- NaSc₆Hf₂N₉ (R3m): DFT-r2SCAN energy of formation -2.00 eV/atom
- Cs₂SiAs₂ (Ibam): r2SCAN+rVV10 energy of formation -0.63 eV/atom
- ZrSnO₄ (P2/c): DFT-PBEsol energy of formation -2.58 eV/atom
- Rb₃As₂Cl₉ (P3̄m1): r2SCAN+rVV10 energy of formation -1.55 eV/atom
- CsCl-type RuGa: DFT-r2SCAN energy of formation -0.33 eV/atom; vs experimental value: formation enthalpy = -70.8 kJ/mol (powder, high-temperature direct synthesis calorimetry)
- BaMg16Zn15Te32 (F222): HSEsol energy of formation -0.81 eV/atom
- Pt8Zn6Te (P4/mmm): DFT-r2SCAN energy of formation -0.50 eV/atom
- NaMgAl3TiSi2O12 (C2): DFT-r2SCAN energy of formation -3.11 eV/atom
- TiPbB (Cmmm): DFT-r2SCAN energy of formation -0.48 eV/atom
- TlBa2TaNb2O10 (Pmma): DFT-r2SCAN energy of formation -2.95 eV/atom
- MgTi4C3N2 (R-3m): DFT-r2SCAN energy of formation -1.20 eV/atom
- Hf5CN4 (R-3m): DFT-r2SCAN energy of formation -1.75 eV/atom